| formula | symmetry | system | functional | remark | volume [Å³ per atom] | measured |
|---|---|---|---|---|---|---|
| InGa5P3As3 | P3m1 | at 3 GPa | GGA-PBE | - | 22.2 | - |
| Ag3In3SnSb | Pm | -1.2% biaxial strain in the (010) plane | GGA-PBE | - | 24.6 | - |
| Na2SO | P31m | under biaxial strain of -2% in the (0001) plane | MACE-MPA-0 (machine-learned potential) | - | 17.4 | - |
| In4Ga3P3Sb4 | Cm | at 1.5 GPa | LDA | - | 26.7 | - |
| YInGa2O6 | R3 | - | SevenNet-l3i5 (machine-learned potential) | - | 12.0 | - |
| CaY2CrO6 | R-3 | - | GGA-PBEsol | - | 12.4 | - |
| Nb4AlN5 | C2/m | - | PET-OMat-S (machine-learned potential) | - | 10.5 | - |
| CsKTeCl6 | F-43m | under biaxial strain of +3% in the (111) plane | GGA-PBE | - | 34.1 | - |
| Li4Sr | P63/mmc | -1.2% [0001] uniaxial strain | GGA-PBE | - | 27.3 | - |
| InAlPAs | R3m | - | GFN1-xTB (tight binding) | - | 23.6 | - |
| CoSi | Fm-3m | - | GGA-PBE | - | 12.7 | - |
| ordered Sn0.5Ge0.5TiO4 | P3 | under 1.5 GPa pressure | GGA-PBEsol | - | 20.5 | - |
| Nb4C3Si | P63/mmc | -2% [0001] uniaxial strain | r²SCAN | - | 12.5 | - |
| trigonal Se | P3121 | - | LDA | doubtful: it relaxed to a cell whose proportions differ from the given one's by over 8% | 23.1 | volume 27.10 Å³/atom (diffraction) |
| Na2HCl | R-3m | - | PBE+D2 | - | 17.6 | - |
| BaPbZr2O6 | Pmm2 | under biaxial strain of +3% in the (010) plane | PET-OMat-S+D3(BJ) (machine-learned potential) | - | 15.4 | - |
| Cd2HgSTe2 | Imm2 | +0.8% uniaxial strain along [001] | GGA-PBEsol | - | 31.1 | - |
| PbBi | P4/mmm | - | SevenNet-0 (machine-learned potential) | - | 32.0 | - |
| ordered CdSe0.25Te0.75 | Pmm2 | - | PBEsol+D3(BJ) | - | 31.6 | - |
| Cs4V2S5 | Cm | - | PET-OMat-S (machine-learned potential) | - | 43.6 | - |
| LiMo3S6 | P-3m1 | - | GFN1-xTB (tight binding) | - | 16.2 | - |
| Th2Si | I4/mcm | - | PET-MAD-S 1.6 (machine-learned potential) | - | 26.4 | - |
| TaSi5C6 | Pm | - | GFN1-xTB (tight binding) | - | 11.7 | - |
| Mo2VN3 | P-3m1 | under 1.5 GPa pressure | PET-OMat-S (machine-learned potential) | doubtful: it relaxed to a cell whose proportions differ from the given one's by over 8% | 9.7 | - |